First-principles data

beta-Zr2N2S was studied in r2SCAN, where its theoretical band gap equals 0.90 eV. Experiment gives Zr2N2S (P63/mmc) an optical gap of 2.9 eV (film, nanostructure, 99 nm, ellipsometry).
CsGaGe2Te6 [No. 1] was studied in HSEsol, where its theoretical band gap equals 1.64 eV.
Within HSE06, NaAlSeCl2 [No. 46] is found to have a theoretical band gap of 4.48 eV.
AgTiVSe4 [P2/m] was studied in r2SCAN+rVV10, where its theoretical band gap equals 0.00 eV.
Within HSE06, RbLiMgI4 [No. 82] is found to have a theoretical band gap of 4.82 eV.
Rb3HgF5 [No. 123] was studied in r2SCAN, where its theoretical band gap equals 2.12 eV.
Within GW (G0W0@r2SCAN), Ca2Pb [No. 225] (start: r²SCAN) is found to have a theoretical band gap of 1.27 eV. In the lab, Ca2Pb (Pnma) shows a band gap of 0.46 eV (temperature dependence of resistivity).
Within HSE06, Sr(OH)2 [No. 62] is found to have a theoretical band gap of 6.01 eV.